Calculated properties

* ordered CuIn0.5Al0.5S2 in P-3m1: SevenNet-l3i5 (machine-learned potential) formation energy per atom -0.52 eV per atom
* PdMn in P4/mmm: LAK (remark: doubtful: it includes the strain energy of another functional's geometry) formation energy per atom -0.34 eV per atom
* AgAuSn8 in C222: PBEsol DOS within ~0.2 eV of EF 0.448 states/eV per atom
* ordered Hf0.5Zr0.5O2 in Pmmn, +0.8% axial strain in the [001] direction: PBE strain energy per atom 0.441 meV/atom, uniaxial stress (+ tensile, − compressive) 1.932 GPa
* MgH4ZnO4 in P2/m, +1.2% biaxial strain in the (100) plane: PBE+D3(BJ) out-of-plane strain normal to (100) -0.615 %
* LuGa2AlO6 in R3: PBEsol (remark: without LO-TO splitting) top zone-centre optical mode 666 cm-1
* CrTa in Cmmm: r2SCAN (remark: without LO-TO splitting) top zone-centre optical mode 237 cm-1
* WMoS2Se2 in Cm, +1.6% uniaxial strain along [010]: GW (G₀W₀@PBE) theoretical direct band gap 1.722 eV [expt.: WMoS2Se2 (alloy, P63/mmc): optical gap 1.74 eV (nanostructure, UV-Vis absorbance)]
* Co3Cu4 in R-3m, +3% biaxial strain in the (0001) plane: LDA net spin moment 0.62 μ_B/atom
* Ga2AlP2As in P3m1: PET-OMat-S (machine-learned potential) formation energy per atom -0.44 eV per atom
* MoSeTe in P-6m2: rev-vdW-DF2 (remark: doubtful) hole conductivity effective mass (directional harmonic mean) 0.916 m0
* ordered Ta0.4Nb0.6As in C2/m, external pressure of 9 GPa: PBEsol DOS within ~0.2 eV of EF 0.589 states/eV per atom
* 2H delafossite cuprous aluminate, biaxially strained by -1.2% in the (0001) plane: GW (G₀W₀@PBE) theoretical VBM–CBM gap 2.95 eV
* lithium scandate in I41/amd: LDA (VWN) CBM effective mass 0.67 m0
* SrCu2O3 in Cmmm, biaxially strained by -1.2% in the (010) plane: r2SCAN DOS within ~0.2 eV of EF 0.307 states/eV per atom, strain energy per atom 2.457 meV/atom, ⟨σ∥⟩ (tension positive) -2.170 GPa
* marcasite-type ruthenium diarsenide: PBE hole conductivity effective mass (directional harmonic mean) 0.287 m0